Calculated properties

| Crystal | Symmetry | System | Theory | Remark | Result | measured |
|---|---|---|---|---|---|---|
| trigonal Sn2Si6C7Ge | No. 156 | +0.8% biaxial strain in the (0001) plane | PBE | - | electronic DOS in a window of about ±0.4 eV centered on the Fermi energy 0.100 states/eV per atom; average in-plane stress (tensile positive) 2.649 GPa | - |
| monoclinic FeCa2SbO6 | No. 11 | +4.5% biaxial strain in the (100) plane, other dimensions held | PBE | not the ground state; doubtful | electronic DOS in a window of about ±0.4 eV centered on the Fermi energy 0.146 states/eV per atom; spin polarization near the Fermi level -33.61 % | - |
| tetragonal Bi6AuTl5 | No. 139 | - | PBEsol | doubtful | electronic DOS in a window of about ±0.4 eV centered on the Fermi energy 0.601 states/eV per atom | - |
| C14 Laves phase TiFe2 | P63/mmc | +3% uniaxial strain along [11-20] | r2SCAN | doubtful | electronic DOS in a window of about ±0.4 eV centered on the Fermi energy 0.677 states/eV per atom; spin polarization near the Fermi level -13.81 %; largest atomic spin magnetic moment 2.226 Bohr magnetons | TiFe2 (P63/mmc): ordered moment = 1.4 μB (for Fe, the largest, on the 6h site, at 4 K) |